Computed values

LDA predicts that ScSbSe3 (R3m) has a bulk elastic modulus of 43 GPa. MACE-MPA-0+D3(BJ) (machine-learned potential) gives Na2ZnSnO4 (No. 2) a bulk elastic modulus of 102 GPa. PET-OMat-S+D3(BJ) (machine-learned potential) predicts that In2SeS (No. 186) has a bulk elastic modulus of 32 GPa. PET-OMat-S (machine-learned potential) gives Hf3WFe8 (No. 156) a bulk elastic modulus of 123 GPa. PBE gives Ti2Ni2AlP (No. 160) a bulk elastic modulus of 143 GPa. PBEsol predicts that SnPbGe2 (P-4m2) has a bulk elastic modulus of 47 GPa. PET-OMat-S (machine-learned potential) gives Ag3Cu3Sn2 (No. 25) a bulk elastic modulus of 85 GPa. PET-OMat-S (machine-learned potential) predicts that HfTiSi4 (No. 38) has a bulk elastic modulus of 128 GPa. CHGNet 0.3.0 (machine-learned potential) gives Be5Pt (F-43m) a bulk elastic modulus of 156 GPa. In experiments on SnS (Pnma), the bulk modulus is 36.6 GPa (synchrotron powder XRD under pressure). LDA gives SnS (No. 225) (in the PbS lattice) a bulk elastic modulus of 47 GPa. SevenNet-0 (machine-learned potential) predicts that Co2AgAl3 (No. 8) has a bulk elastic modulus of 136 GPa. PET-OMat-S+D3(BJ) (machine-learned potential) gives SnSi3C4 (P3m1) a bulk elastic modulus of 182 GPa.